{"formula": "rhombohedral AgIr", "sg": "#166", "xc": "DFT-PBEsol", "mean atomic volume [Å³/atom]": 15.1}
{"formula": "B2 RuV", "sg": "#221", "xc": "DFT-PBEsol", "mean atomic volume [Å³/atom]": 13.1, "experiment": "volume = 13.37 Å³/atom (diffraction)"}
{"formula": "hexagonal boron monophosphide (BP)", "sg": "#194", "xc": "optB88-vdW", "mean atomic volume [Å³/atom]": 16.2, "experiment": "BP (F-43m): volume = 11.68 Å³/atom (diffraction)"}
{"formula": "trigonal Ir3Ru4Re", "sg": "#156", "case": "under biaxial strain of -2% in the (11-20) plane", "xc": "DFT-PBEsol", "mean atomic volume [Å³/atom]": 13.4}
{"formula": "monoclinic hafnium dioxide", "sg": "#14", "xc": "PET-MAD-S 1.6 (machine-learned potential)", "mean atomic volume [Å³/atom]": 11.6, "experiment": "volume = 11.53 Å³/atom (diffraction)"}
{"formula": "rhombohedral ordered Ge0.125Si0.875C", "sg": "#160", "xc": "DFT-PBE", "mean atomic volume [Å³/atom]": 10.7}
{"formula": "tetragonal ordered InSb0.5As0.5", "sg": "#115", "case": "P = 6 GPa", "xc": "DFT-PBE", "mean atomic volume [Å³/atom]": 29.6}
{"formula": "orthorhombic dibarium stannate (Ba2SnO4)", "sg": "#62", "case": "P = 6 GPa", "xc": "rigid-ion Morse (force field)", "mean atomic volume [Å³/atom]": 17.4, "experiment": "Ba2SnO4 (I4/mmm) at ambient pressure: volume = 16.17 Å³/atom (diffraction)"}
{"formula": "orthorhombic ordered Mg0.75Zn0.25O", "sg": "#65", "case": "under biaxial strain of -1.2% in the (001) plane", "xc": "AM05", "mean atomic volume [Å³/atom]": 9.4}
{"formula": "Cd6Se5Te", "sg": "Cm", "case": "+0.75% biaxial strain in the (010) plane", "xc": "Stillinger-Weber (force field)", "mean atomic volume [Å³/atom]": 28.9}
{"formula": "trigonal ordered Mg0.5Zn0.5O", "sg": "#156", "case": "P = 16 GPa", "xc": "PBE+D3(BJ)", "mean atomic volume [Å³/atom]": 10.3}
{"formula": "SnSiO4", "sg": "Cmmm", "xc": "DFT-PBE", "mean atomic volume [Å³/atom]": 10.2}
{"formula": "simple cubic elemental bismuth", "xc": "DFT (LDA)", "mean atomic volume [Å³/atom]": 32.6, "experiment": "Bi (R-3m): volume = 35.38 Å³/atom (diffraction)"}
{"formula": "TiS2", "sg": "P63mc", "xc": "rev-vdW-DF2", "mean atomic volume [Å³/atom]": 19.3, "experiment": "TiS2 (C2/m): volume = 39.12 Å³/atom (diffraction)"}
{"formula": "Mo4S3Se5", "sg": "P3m1", "case": "-0.8% biaxial strain in the (0001) plane", "xc": "GFN1-xTB (tight binding)", "remark": "doubtful: it relaxed to a cell whose proportions differ from the given one's by over 8%", "mean atomic volume [Å³/atom]": 19.1}
{"formula": "PbGa2O4", "sg": "Cc", "xc": "DFT-PBEsol", "mean atomic volume [Å³/atom]": 15.0, "experiment": "PbGa2O4 (P1): volume = 15.07 Å³/atom (diffraction)"}